Crystal & Space group & Case & expt. & Theory & Remark & Result \\
\hline
Ti$_{4}$CN$_{3}$ & Pm$\bar{3}$m & at 2.5 GPa & - & DFT-r2SCAN & - & density of states within about 0.2 eV of the Fermi energy 0.363 states/eV per atom \\
Mo2GaC MAX phase & P63/mmc & +1.2% biaxial strain in the (0001) plane & - & LDA (VWN) & - & density of states within about 0.2 eV of the Fermi energy 0.583 states/eV per atom \\
Al$_{2}$B$_{2}$N$_{3}$Sb & Amm2 & at 4 GPa & - & r²SCAN+rVV10 & - & density of states within about 0.2 eV of the Fermi energy 0.151 states/eV per atom \\
CdSnO$_{2}$ & P4/nmm & - & - & DFT (LDA) & - & density of states within about 0.2 eV of the Fermi energy 0.190 states/eV per atom \\
Ta2TiC3 & P-3m1 & -3.6% uniaxial strain along [0001] & - & DFT-PBE & - & density of states within about 0.2 eV of the Fermi energy 0.315 states/eV per atom; total energy per atom referenced to zero strain 21.04 meV/atom; uniaxial normal stress (compression negative) -17.01 GPa \\
Ru$_{2}$CoNiAl$_{4}$ & R$\bar{3}$m & - & - & MS2 & - & density of states within about 0.2 eV of the Fermi energy 0.194 states/eV per atom \\
YPdTlO$_{4}$ & I4mm & on the lattice of YPdInO4 & - & RPBE & doubtful & density of states within about 0.2 eV of the Fermi energy 0.082 states/eV per atom \\
NbSTe & R3m & - & - & rev-vdW-DF2 & - & density of states within about 0.2 eV of the Fermi energy 1.057 states/eV per atom; Fermi velocity averaged over the Fermi surface 1.943 10⁵ m/s \\
TaWCrN$_{3}$ & P3m1 & - & - & WC & - & density of states within about 0.2 eV of the Fermi energy 0.470 states/eV per atom \\
anti-NiAs-type NbN & - & +2.4% uniaxial strain along [0001] & - & DFT-PBEsol & - & density of states within about 0.2 eV of the Fermi energy 0.194 states/eV per atom; Fermi velocity averaged over the Fermi surface 4.304 10⁵ m/s; total energy per atom referenced to zero strain 10.42 meV/atom; uniaxial normal stress (compression negative) 13.50 GPa \\
CsCl-type RuSi & Pm$\bar{3}$m & -3% uniaxial strain along [001] & - & RPBE & doubtful & density of states within about 0.2 eV of the Fermi energy 0.132 states/eV per atom \\
Y6AuCd & Pm-3 & at 6 GPa & - & DFT-PBE & - & density of states within about 0.2 eV of the Fermi energy 1.402 states/eV per atom \\
Hf$_{2}$CSn MAX phase & - & - & - & DFT (LDA) & - & density of states within about 0.2 eV of the Fermi energy 0.350 states/eV per atom \\
ordered Zr$_{0.5}$Ti$_{0.5}$SSe & P$\bar{3}$m1 & - & - & vdW-DF & doubtful & density of states within about 0.2 eV of the Fermi energy 0.146 states/eV per atom \\
PbHfCSn & R3m & - & - & rev-vdW-DF2 & - & density of states within about 0.2 eV of the Fermi energy 0.276 states/eV per atom \\
Ga4NAs2Sb & Pmm2 & - & - & DFT-PBEsol & - & density of states within about 0.2 eV of the Fermi energy 0.078 states/eV per atom \\
TaVRu2 & P4/mmm & -2.25% biaxial strain in the (001) plane, other dimensions held & - & revTPSS & - & density of states within about 0.2 eV of the Fermi energy 0.846 states/eV per atom; Fermi velocity averaged over the Fermi surface 3.955 10⁵ m/s \\
CaCuO$_{2}$ & P4/mmm & - & - & AM05 & - & density of states within about 0.2 eV of the Fermi energy 0.182 states/eV per atom; Fermi velocity averaged over the Fermi surface 6.506 10⁵ m/s \\
CdAg & Pm-3m & - & - & TPSS & - & density of states within about 0.2 eV of the Fermi energy 0.257 states/eV per atom; Fermi velocity averaged over the Fermi surface 15.05 10⁵ m/s \\
Ti$_{2}$CN & R$\bar{3}$m & +1% biaxial strain in the (0001) plane & - & DFT-r2SCAN & - & density of states within about 0.2 eV of the Fermi energy 0.320 states/eV per atom; Fermi velocity averaged over the Fermi surface 6.118 10⁵ m/s; total energy per atom referenced to zero strain 3.599 meV/atom; average in-plane stress (σ$_{xx}$ + σ$_{yy}$)/2 (tensile > 0) 5.986 GPa \\
SrCr$_{2}$As$_{2}$ & I4/mmm & - & ordered moment = 1.9 μB (polycrystal, for Cr, 12 K, neutron powder diffraction) & DFT-PBE & - & density of states within about 0.2 eV of the Fermi energy 0.689 states/eV per atom; maximum local spin moment 2.487 μB \\
FeNi & Pm$\bar{3}$m & - & Fe0.5Ni0.5 (alloy, Fm-3m): ordered moment = 2.6 μB (for Fe, neutron diffraction and magnetometry) & PW91 & - & density of states within about 0.2 eV of the Fermi energy 1.574 states/eV per atom; Fermi velocity averaged over the Fermi surface 2.740 10⁵ m/s; near-E$_{F}$ spin polarization -79.63 %; maximum local spin moment 2.831 μB \\
MoTe2 & - & sheet, -0.8% biaxial strain in its plane & - & WC & - & density of states within about 0.2 eV of the Fermi energy 0.223 states/eV per atom; total energy per atom referenced to zero strain 1.837 meV/atom; average in-plane stress σ$_{2D}$ (+ tensile, − compressive) -1.013 N/m \\
HfVMn & Imma & +2% uniaxial strain along [001] & - & DFT-PBE & - & density of states within about 0.2 eV of the Fermi energy 0.654 states/eV per atom; total energy per atom referenced to zero strain 2.885 meV/atom; uniaxial normal stress (compression negative) 3.118 GPa \\
HfTa2NbC4 & Pmm2 & - & - & DFT (LDA) & - & density of states within about 0.2 eV of the Fermi energy 0.325 states/eV per atom \\
TiNbGe2 & Cmmm & - & - & LAK & - & density of states within about 0.2 eV of the Fermi energy 0.422 states/eV per atom \\
HfZrTiN$_{3}$ & P3m1 & +3% biaxial strain in the (0001) plane, other dimensions held & - & revPBE & doubtful: the k-mesh, or the interpolation on it, may be too coarse & density of states within about 0.2 eV of the Fermi energy 0.373 states/eV per atom \\
Hf$_{4}$CN$_{3}$ & Pmmm & +2.4% uniaxial strain along [001] & - & DFT-PBE & - & density of states within about 0.2 eV of the Fermi energy 0.288 states/eV per atom; uniaxial normal stress (compression negative) 8.917 GPa \\
MoPI & P-6m2 & - & - & DFT-r2SCAN & - & density of states within about 0.2 eV of the Fermi energy 0.919 states/eV per atom \\
Mg$_{2}$PdZn & P4/mmm & - & - & DFT-r2SCAN & - & density of states within about 0.2 eV of the Fermi energy 0.282 states/eV per atom \\
MgAg$_{6}$ & I4/mmm & -1% uniaxial strain along [100] & - & vdW-DF-cx & - & density of states within about 0.2 eV of the Fermi energy 0.279 states/eV per atom; total energy per atom referenced to zero strain 0.195 meV/atom; uniaxial normal stress (compression negative) -0.470 GPa \\
ordered Ta$_{0.25}$Nb$_{0.75}$N & R$\bar{3}$m & at 5 GPa & - & DFT-r2SCAN & - & density of states within about 0.2 eV of the Fermi energy 0.431 states/eV per atom \\